{"compound": "PdLiRbF₆", "space_group": "P312", "system": "neutral F vacancy defect, supercell of 27 atoms", "method": "HSE06", "computed max. energy gap near EF [eV]": 3.430, "computed occupied-unoccupied gap [eV]": 3.430, "cell spin magnetic moment [μB]": 1, "largest single-site spin moment (m_max) [μB]": 0.595}
{"compound": "Mo₂InRbO₈", "space_group": "P-3m1", "system": "neutral Mo vacancy defect, supercell of 36 atoms", "method": "HSE06", "computed max. energy gap near EF [eV]": 3.382, "computed occupied-unoccupied gap [eV]": 3.382, "cell spin magnetic moment [μB]": 6, "largest single-site spin moment (m_max) [μB]": 1.816}
{"compound": "gamma-TeO₂", "system": "Ti dopant on a Te site, 1/8 substitution", "method": "HSE06", "computed max. energy gap near EF [eV]": 4.358, "computed occupied-unoccupied gap [eV]": 4.358, "experimental value": "undoped TeO2 (P41212): band gap = 3.58 eV (powder, 295 K, diffuse reflectance)"}
{"compound": "HAlSO₅", "space_group": "C2/c", "system": "Ga dopant on an Al site, 1/4 substitution", "method": "DD-RSH-CAM", "computed max. energy gap near EF [eV]": 10.53, "computed occupied-unoccupied gap [eV]": 10.53}
{"compound": "GaCdNO", "space_group": "Pca2₁", "system": "Pb dopant on a Ga site, 1/8 substitution", "method": "LDA", "computed max. energy gap near EF [eV]": 0.257, "computed occupied-unoccupied gap [eV]": 0.000}
{"compound": "ordered LiCl₀.₇₅Br₀.₂₅", "space_group": "Pm-3m", "method": "HSE06", "computed max. energy gap near EF [eV]": 7.329, "computed occupied-unoccupied gap [eV]": 7.329}
{"compound": "Y3Sc2InN6", "space_group": "C2/m", "system": "Hf substituting for Y (site 1 of 2), 1 in 9", "method": "HSE06", "computed max. energy gap near EF [eV]": 1.566, "computed occupied-unoccupied gap [eV]": 0.000}
{"compound": "wolframite-type ScTaO4", "space_group": "P2/c", "system": "Hf substituting for Ta, 12.5% Hf", "method": "HSE06", "computed max. energy gap near EF [eV]": 4.878, "computed occupied-unoccupied gap [eV]": 0.447, "cell spin magnetic moment [μB]": 1, "largest single-site spin moment (m_max) [μB]": 0.392}
{"compound": "wurtzite ZnS", "method": "HSE06", "computed max. energy gap near EF [eV]": 3.352, "computed occupied-unoccupied gap [eV]": 3.352, "experimental value": "band gap = 3.91 eV (2H, 2 K, gap at Gamma)"}
{"compound": "two-layer pseudowollastonite (CaSiO₃)", "system": "Pb dopant on a Si site (site 1 of 2), 1/6 substitution", "method": "HSE06", "computed max. energy gap near EF [eV]": 4.272, "computed occupied-unoccupied gap [eV]": 4.272}
{"compound": "MgGaSnN3", "space_group": "Cc", "system": "neutral Ga-on-Sn antisite, 36-atom cell", "method": "LDA", "computed max. energy gap near EF [eV]": 1.341, "computed occupied-unoccupied gap [eV]": 0.000}
{"compound": "ordered ZnS₀.₂₅Se₀.₅Te₀.₂₅", "space_group": "Cm", "method": "HSE06", "computed max. energy gap near EF [eV]": 2.065, "computed occupied-unoccupied gap [eV]": 2.065}
{"compound": "Si₄CGe₃", "space_group": "Pmm2", "method": "PBE0-1/3+SOC", "remark": "doubtful: the k-mesh, or the interpolation on it, may be too coarse", "computed max. energy gap near EF [eV]": 0.811, "computed occupied-unoccupied gap [eV]": 0.811}
{"compound": "ordered In₀.₅Ga₀.₃₇₅Al₀.₁₂₅Sb", "space_group": "Cm", "system": "neutral In-on-Ga antisite (site 3 of 3), supercell of 32 atoms", "method": "HISS+SOC", "computed max. energy gap near EF [eV]": 0.395, "computed occupied-unoccupied gap [eV]": 0.395}
{"compound": "LiNaSeO₄", "space_group": "I-4", "system": "N dopant on an O site, 6.25% N substitution", "method": "r2SCAN", "remark": "doubtful", "computed max. energy gap near EF [eV]": 1.985}
{"compound": "Cs₂P₂MnSe₆", "space_group": "P2₁/c", "method": "WC", "computed max. energy gap near EF [eV]": 0.874, "computed occupied-unoccupied gap [eV]": 0.874, "experimental value": "band gap = 2.19 eV (powder, 295 K, diffuse reflectance)"}